monoclinic CoPS₃ (C2/m), 2D sheet, 2-layer slab; rev-vdW-DF2 (remark: doubtful: the gap is so narrow that the bands may be crossed or inverted); calculated Eg^dir 0.333 eV
antiferroelectric NaCN; DFT (LDA); calculated Eg^dir 5.116 eV
orthorhombic Na₃Sr₂CaSb₂Bi (Amm2), (010) surface plane, d_slab = 20.9 Å; DFT-HSE06; calculated Eg^dir 0.863 eV
monoclinic Pt₃TiTeSe₇ (Cm), 2D sheet, 2-layer slab; HSEsol; calculated Eg^dir 1.101 eV
Ga2PAs, (010) film, about 14 Å thick ({11-20} on the underlying hexagonal axes), with N for the outermost As; DFT (LDA); calculated Eg^dir 0.298 eV
Ba2MgS2I2 (I4/mmm), (100) surface, 9.9 Å film; HISS; calculated Eg^dir 4.222 eV
rhombohedral Cs₃K₂AuAs₂ (R-3m); HISS; calculated Eg^dir 2.170 eV
triclinic Bi₃Sb₃S₂Te₇ (P1); HSE06+D3; calculated Eg^dir 1.166 eV
monoclinic ordered In₀.₈₇₅Ga₀.₁₂₅Se₀.₆₂₅S₀.₃₇₅ (Pm), 2D sheet, 2-layer slab; HISS; calculated Eg^dir 2.327 eV; hole effective mass (harmonic mean over directions) 4.086 mₑ
Cd3HgO4 (Pmn21), (010) surface, 12.7 Å film; DFT-r2SCAN; calculated Eg^dir 0.290 eV
monoclinic ordered In₀.₂₅Ga₀.₇₅Se (P2/m); r2SCAN-L; calculated Eg^dir 1.122 eV
Sn3Se4 (C2/m), (110) surface, 11.5 Å film; optB86b-vdW (remark: doubtful: the gap is so narrow that the bands may be crossed or inverted); calculated Eg^dir 0.107 eV
cubic SrTiF₆ (Fm-3m); DFT-HSE06; calculated Eg^dir 7.222 eV
CsAuTe, slab model of the (001) surface, approximately 14 Å thick, with Na on the outermost Cs sites; DFT-r2SCAN; calculated Eg^dir 1.314 eV
monoclinic KZrSe₂F (P2₁/m), (010) surface plane, d_slab = 3.8 Å; HLE16; calculated Eg^dir 2.069 eV
tetragonal RbLiSe (P4/nmm), (100) surface plane, d_slab = 11.4 Å; DFT-HSE06; calculated Eg^dir 2.964 eV
orthorhombic BaCaZnAs₂ (Cmc2₁), (110) surface plane, d_slab = 4.2 Å; HSEsol; calculated Eg^dir 1.803 eV
trigonal SnB₂O₃F₂ (P31m), 2D sheet, number of layers: 1; HISS; calculated Eg^dir 5.594 eV
Rb5H3Cl2 (C2/m), (100) surface, 18.7 Å film; DFT-r2SCAN; calculated Eg^dir 2.726 eV
monoclinic Y₂Cu₂O₅ (C2/m), (010) surface plane, d_slab = 5.8 Å; r2SCAN+rVV10+SOC; calculated Eg^dir 0.235 eV
RbIO2F2 (Pca21), (100) surface, 4.2 Å film; DFT-HSE06; calculated Eg^dir 5.901 eV
monoclinic Pb₄SnSe₄Te (Cm), (010) surface plane, d_slab = 4.3 Å; DFT-PBEsol; calculated Eg^dir 1.308 eV [experiment: bulk Pb4SnSe4Te (alloy, Fm-3m): band gap 0.14 eV (300 K, handbook value)]
monoclinic SrYAgSe₃ (P2₁/m); DFT-PBEsol; calculated Eg^dir 0.876 eV
BiF3 (Pnma), (100) surface, 9.8 Å film; DFT-HSE06; calculated Eg^dir 5.999 eV